Simulation summary

Compound  Symmetry  Case  measured  Method  Remark  Theoretical VBM–CBM gap [eV]
ordered W₀.₅Mo₀.₅Se₂  P6̄m2, no. 187  +1.6% biaxial strain in the (0001) plane, other dimensions held  W0.5Mo0.5Se2 (monolayer, P63/mmc): optical gap 1.65 eV (monolayer, 12 K, photoluminescence)  GLLB-SC  -  1.22
HfPtS2Te2  Pm  -  -  DFT (LDA)  -  0.00
PbYPTe  P4/mmm, no. 123  -  -  DFT (r2SCAN)  -  0.16
BAl₃N₄  P4̄3m, no. 215  -  -  hybrid DFT (HSE06)  -  4.63
AlGa₂ScN₄  P4̄2m, no. 111  at 8 GPa  -  DFT-PBE  -  2.79
2H-GaAgO₂  -  -2.4% biaxial strain in the (0001) plane  unstrained GaAgO2 (R-3m): optical gap 2.38 eV (optical onset)  rSCAN  -  0.98
ordered Mg₀.₅Zn₀.₅O  P4̄m2, no. 115  +3% shear strain between [100] and [001]  Mg0.5Zn0.5O (alloy, P63mc): band gap 4.5 eV (film)  DFT (LDA)  -  2.06
PbCs₄Cl₆  R3̄c, no. 167  -  optical gap 4.37 eV (optical absorption)  HSE06@PBE  -  5.27
SnZrS₂Se₂  -  nanosheet, -1% uniaxial strain along a shortest lattice vector  -  LAK  doubtful: so small a gap may close between the k-points  0.09
Al₄Sr  I4/mmm, no. 139  -  -  RPBE  -  0.00
W₂Mo₂Se₇Te  P3m1, no. 156  -  -  r2SCAN+rVV10  -  0.60
YInAs₄Al₂N₈  Cm, no. 8  -  -  mBJ  -  0.00
NbTaMgO₆  P4̄2₁m, no. 113  -1.6% uniaxial strain along [001]  -  DFT (r2SCAN)  -  2.87
VNb₃O₈  Cmmm, no. 65  -2% uniaxial strain along [010]  -  hybrid DFT (HSE06)  not the ground state  0.00
ordered Cd₀.₅Zn₀.₅O  P3m1, no. 156  +3% biaxial strain in the (0001) plane  -  SCAN  -  0.37
Sn3SSe5  P3m1  on the lattice of Pt3SSe5  unstrained Sn3SSe5 (alloy, P-3m1): optical gap 1.41 eV (300 K, piezoreflectance)  DFT (r2SCAN)  -  0.00